Simulation summary

At the r2SCAN level, Sc4As3Te (space group Cmmm) shows a cell volume per atom of 21.7 A^3/atom. At the r2SCAN+U and HSE06 level, WYO4 (space group C2) (remark: signs depend on the cell's orientation) shows a d14 of -13.2 pC/N, a d16 of 6.0 pC/N, a d21 of 2.9 pC/N, a d22 of 0.9 pC/N, a d23 of -2.0 pC/N and a d25 of 0.3 pC/N. According to r2SCAN, Al3Co3Si (space group R-3m) has a lattice vibrational free energy at 50 K of 49 meV per atom, a lattice vibrational free energy at 100 K of 47 meV per atom, a lattice vibrational free energy at 200 K of 37 meV per atom, a lattice vibrational free energy at 298 K of 18 meV per atom, a lattice vibrational free energy at 600 K of -80 meV per atom and a lattice vibrational free energy at 1000 K of -269 meV per atom. At the r2SCAN+U level, MgNiGe2O6 (space group C2/c) shows a high-frequency edge of the phonon DOS of 919 cm⁻¹, a frequency of the uppermost LO branch as q → 0 of 904 cm⁻¹, a phonon band center of 401 cm⁻¹, a first-moment Debye temperature of 770 K, a largest gap in the vibrational density of states (VDOS) of 163 cm⁻¹ and an energy of zero-point lattice vibrations of 74.7 meV per atom. Experimentally, PtAs2 (Pa-3) has a bulk modulus of 224 GPa (cubic pyrite, powder, synchrotron X-ray diffraction in diamond anvil cell). According to r2SCAN, PtAs2 (space group Pa-3) has a wavenumber shift per unit pressure of the highest-lying mode of 2.4 cm-1/GPa, a Grüneisen parameter γi of the highest-wavenumber mode of 1.26, a smallest Gruneisen parameter of phonon modes at 50 cm-1 and above of 0.8 and a bulk modulus B of 153 GPa. According to r2SCAN, Y2TeO6 (space group P2_1/c) has a lattice vibrational free energy at 50 K of 68 meV per atom, a lattice vibrational free energy at 100 K of 67 meV per atom, a lattice vibrational free energy at 200 K of 58 meV per atom, a lattice vibrational free energy at 298 K of 42 meV per atom, a lattice vibrational free energy at 600 K of -43 meV per atom and a lattice vibrational free energy at 1000 K of -210 meV per atom. According to r2SCAN + SOC, holes in the valence band of Lu2Si2O7 (space group P2_1/c) has a 600 K Seebeck coefficient when doped to 1e+18 carriers per cubic centimeter of 800 uV/K, a 600 K Seebeck coefficient when doped to 1e+19 carriers per cubic centimeter of 601 uV/K, a 600 K Seebeck coefficient when doped to 1e+20 carriers per cubic centimeter of 404 uV/K and a 600 K Seebeck coefficient when doped to 1e+21 carriers per cubic centimeter of 213 uV/K. At the r2SCAN level, L12 CuPd3 shows a 1D u_rms(Pd) at 298 K of 0.076 angstrom and a 1D u_rms(Cu) at 298 K of 0.084 angstrom.